According to rev-vdW-DF2, 1T-hafnium diselenide has an atomic volume of 25.2 Å³ per atom.
At the LDA level, orthorhombic Ti4CN3 (Pmmm) (biaxially strained by -3% in the (010) plane) shows an atomic volume of 8.8 Å³ per atom.
At the PBEsol level, In3GaN4 (P-43m) shows an atomic volume of 14.4 Å³ per atom.
At the PBE level, tetragonal MoFe2Al (I4/mmm) (biaxially strained by -4.5% in the (001) plane) shows an atomic volume of 12.4 Å³ per atom.
At the r2SCAN level, tetragonal CuGeO2 (P4/nmm) shows an atomic volume of 14.0 Å³ per atom.
According to PBEsol, orthorhombic MnNi (Amm2) (+3% [010] uniaxial strain) has an atomic volume of 10.9 Å³ per atom. As measured, unstrained MnNi (P4/mmm) has a volume of 11.89 Å³/atom (diffraction).
According to PBE, La4N2S3 (Pnnm) has an atomic volume of 24.0 Å³ per atom.
According to PBE, orthorhombic LiDyCo (Pnma) has an atomic volume of 17.8 Å³ per atom.
At the rigid-ion Morse (force field) level, orthorhombic GeSi2O6 (C222) (+1.5% [001] uniaxial strain) shows an atomic volume of 14.9 Å³ per atom.
According to PBEsol, PbFCl-type SrFCl (biaxially strained by -2.4% in the (001) plane) has an atomic volume of 18.9 Å³ per atom. In the lab, unstrained SrFCl (P4/nmm) shows a volume of 19.74 Å³/atom (diffraction).
At the SevenNet-l3i5 (machine-learned potential) level, rhombohedral CoNiO2 (R-3m) (biaxially strained by +2.4% in the (11-20) plane) (remark: doubtful: it relaxed to a cell whose proportions differ from the given one's by over 8%) shows an atomic volume of 10.1 Å³ per atom.
At the r2SCAN level, orthorhombic iron tetraboride (P = 5 GPa) shows an atomic volume of 7.0 Å³ per atom. Measurements on FeB4 (Pnnm) at ambient pressure find a volume of 7.28 Å³/atom (diffraction).
According to r2SCAN, hexagonal Zr4Al3C6 (P63/mmc) (P = 5 GPa) has an atomic volume of 12.1 Å³ per atom.
According to PBE, SnGeO4 (Pmn21) (-1.6% biaxial strain in the (001) plane) has an atomic volume of 11.0 Å³ per atom.
According to MACE-MPA-0 (machine-learned potential), monoclinic La4PdNiO8 (C2/m) (remark: not the ground state) has an atomic volume of 15.1 Å³ per atom.
According to PBEsol, hexagonal V6SnGe (P-6m2) has an atomic volume of 14.1 Å³ per atom.
At the r2SCAN level, tetragonal yttrium oxide (P-421c) (biaxially strained by +2.4% in the (110) plane) shows an atomic volume of 18.4 Å³ per atom. In the lab, unstrained Y2O3 (Ia-3) shows a volume of 14.89 Å³/atom (diffraction).
At the PET-OMat-S (machine-learned potential) level, rhombohedral MnCrC2O6 (R-3) shows an atomic volume of 10.6 Å³ per atom.
According to PET-OMat-S (machine-learned potential), CoPd2Au2Cu (Pm) (-2% biaxial strain in the (001) plane) has an atomic volume of 14.8 Å³ per atom.
According to PET-MAD-S 1.6 (machine-learned potential), SnGe6C (P3m1) has an atomic volume of 21.1 Å³ per atom.
At the PET-OMat-S (machine-learned potential) level, tetragonal Cd3SnS2Te2 (P4/mmm) shows an atomic volume of 26.2 Å³ per atom.
At the PBE level, trigonal GaAlN2 (P3m1) (P3m1 ordering, 33% unlike pairs) shows an atomic volume of 11.2 Å³ per atom.
At the PET-OMat-S+D3(BJ) (machine-learned potential) level, rhombohedral Ba4HfO6 (R-3c) (biaxially strained by -0.5% in the (0001) plane) shows an atomic volume of 18.3 Å³ per atom.
At the Stillinger-Weber (force field) level, CdHg4S5 (I-4m2) shows an atomic volume of 25.1 Å³ per atom.
According to optB88-vdW, rhombohedral Pb2STe (R-3m) (biaxially strained by +0.5% in the (11-20) plane) has an atomic volume of 32.4 Å³ per atom.
At the PET-OMAD-S (machine-learned potential) level, In4Se3 (Pnnm) (+3.6% biaxial strain in the (001) plane) shows an atomic volume of 28.2 Å³ per atom.
At the LDA level, zincblende iron mononitride (F-43m) (P = 12 GPa) (remark: doubtful) shows an atomic volume of 8.6 Å³ per atom. Measurements on FeN (F-43m) at ambient pressure find a volume of 9.99 Å³/atom (diffraction).
At the SCAN level, alpha-PbO2-type SnO2 (Pbcn) shows an atomic volume of 11.9 Å³ per atom. As measured, SnO2 (P42/mnm) has a volume of 11.97 Å³/atom (diffraction).
At the PBE level, RuWMo2 (Fm-3m) shows an atomic volume of 15.5 Å³ per atom.
At the PET-MAD-S 1.6 (machine-learned potential) level, tetragonal Hf3ZrO8 (I-42m) shows an atomic volume of 11.2 Å³ per atom.
At the PBEsol level, cubic FeNi2O4 (Fd-3m) (biaxially strained by -0.75% in the (001) plane) (remark: doubtful) shows an atomic volume of 9.1 Å³ per atom.
According to PBE, MgAg4Sn (F-43m) has an atomic volume of 20.2 Å³ per atom.